First-principles data

Task: estimate the r²SCAN+D3(BJ) result for a two-dimensional crystal of Mo₂WNb₂S₁₀ [Cm, #8] (1L nanosheet).
Answer: vacuum work function 6.0 eV

Q: What does PBEsol+D3(BJ) give for GaSb [R-3m, #166] (remark: doubtful: it includes the strain energy of another functional's geometry)?
A: The formation energy per atom is 0.0 eV per atom.
In the lab, GaSb (F-43m) shows a formation enthalpy of -41.9 kJ/mol.

Q: What does PET-OMat-S (machine-learned potential) give for Pt_Ag in AgCa₂O₆I [R3, #146] (1 in every 4 substituted)?
A: The substitution energy is 2.0 eV.

Q: What does HSE06 give for Au_Hf in HfSiO₄ [I4₁/amd, #141] (1 in every 8 substituted)?
A: The theoretical largest spacing between adjacent energy levels near the Fermi level is 4.276 eV, the theoretical occupied-unoccupied gap is 0.882 eV, the total magnetic moment per cell is 1 Bohr magnetons and the largest single-site spin moment (m_max) is 0.366 Bohr magnetons.
In experiments on undoped HfSiO4 (amorphous), the band gap is 6.0 eV.

Q: What does PET-OMat-S (machine-learned potential) give for the Ni₃Fe₂Mn (101) surface [P4/mmm, #123] (film 4.8 angstroms in thickness)?
A: The E_surf is 2.4 J m-2.

Q: What does PBEsol give for As_Se (next to 3 K, 2 Sr and 1 Th) in ThSrK₂Se₄ [P2/m, #10] (1 in every 16 substituted)?
A: The total magnetic moment per cell is 1 Bohr magnetons and the largest single-site spin moment (m_max) is 0.513 Bohr magnetons.

Task: estimate the HSE03 result for the (11-20) surface of RbLi2AcBi2 [P-3m1] (9.8 Å film).
Answer: electron affinity 2.6 eV

Task: estimate the r²SCAN+rVV10 result for the V₃Ti (001) surface [Cmcm, #63] (film 6.3 angstroms in thickness).
Answer: electronic density of states near the Fermi level (within about 0.2 eV) 1.343 states/eV per atom

Task: estimate the HISS result for CuYSe₂ [P2₁/c, #14].
Answer: theoretical largest spacing between adjacent energy levels near the Fermi level 2.298 eV and theoretical occupied-unoccupied gap 2.298 eV

Q: What does r²SCAN+D3(BJ) give for Zn₄MgSe₄Te [Cm, #8] (remark: doubtful)?
A: The directional harmonic mean hole mass ⟨1/m_h*⟩⁻¹ is 0.347 m₀.

Task: estimate the HSE06+D3(BJ) result for Hfᵢ⁰ in Hf₄SSeTe₆ [Pm, #6] (24-atom cell, μ_i = μ_i(pure element)) (remark: doubtful: it includes the strain energy of another functional's geometry).
Answer: formation energy -2.0 eV

Task: estimate the r²SCAN result for Hf_Y⁰ in Co₄HfY [F-43m, #216] (24-site supercell).
Answer: mean outward displacement of first-shell atoms from the defect site -0.041 angstrom and maximum change in position of a host atom 0.043 angstrom

Q: What does rVV10 give for a sheet of ThOI2 [R3m] (4 layers)?
A: The theoretical band gap is 1.5 eV.

Task: estimate the r²SCAN result for ScGaN2 [Cm].
Answer: lattice parameter a 11.40 angstrom, unit-cell parameter b 3.382 angstrom and c-axis lattice parameter 6.081 angstrom

Q: What does vdW-DF-cx give for the Rh₃W (001) surface [Pmmn, #59] (film 14.2 angstroms in thickness) (remark: doubtful: it includes the strain energy of another functional's geometry)?
A: The E_surf is 3.0 J m-2.

Q: What does r²SCAN+SOC give for Lu_La (next to 3 As, 2 Bi and 1 Te) in BiLa₆As₃Te₂ [P-1, #2] (1 in every 18 substituted)?
A: The electronic density of states near the Fermi level (within about 0.4 eV) is 0.378 states/eV per atom.

Task: estimate the r²SCAN result for Ba_La in CoRu₃La₂ [R-3m, #166] (1 in every 8 substituted).
Answer: lattice parameter a 5.396 angstrom, c-axis lattice parameter 13.29 angstrom, mean dopant-site bond length (CN = 16) 3.249 angstrom and relative change in volume per atom 1.137 %

Task: estimate the PBEsol result for the IrFr₃F₆ (110) surface [Fm-3m, #225] (film 6.8 angstroms in thickness) (remark: doubtful: the cells may differ in a second way, such as a distortion that only some of them made, so their differences needn't come from the stated change).
Answer: electron affinity 1.7 eV

Task: estimate the HSEsol result for the Ga₃In₂PAs₄ (010) surface [Imm2, #44] (film 10.2 angstroms in thickness) (remark: doubtful: it includes the strain energy of another functional's geometry).
Answer: E_surf 0.7 J m-2

Q: What does HSE06 give for the (001) surface of Mg2Au9 [C2/m] (6.2 Å film) (remark: doubtful: it includes the strain energy of another functional's geometry)?
A: The E_surf is 1.1 J m-2.

Q: What does HSE06 give for the Co₂Ti₂Y (100) surface [I4/mmm, #139] (film 12.3 angstroms in thickness)?
A: The vacuum work function is 3.5 eV.

Q: What does r²SCAN give for the Ni₂Y₃Si₂ (100) surface [Immm, #71] (film 6.0 angstroms in thickness)?
A: The electronic density of states near the Fermi level (within about 0.2 eV) is 0.786 states/eV per atom.

Task: estimate the PET-MAD-S 1.6 (machine-learned potential) result for CuPdPtHf [I-4m2, #119].
Answer: stiffness matrix element C44 77.37 GPa, ν (Hill average) 0.331, isotropic aggregate V_P 4.236 km s⁻¹, shear sound speed (polycrystalline) 2.129 km s⁻¹ and Debye temperature derived from elastic moduli 286.6 K

Q: What does optB86b-vdW give for the MnV₂Ti₂ (110) surface [I4/mmm, #139] (film 8.5 angstroms in thickness)?
A: The electronic density of states near the Fermi level (within about 0.2 eV) is 1.533 states/eV per atom.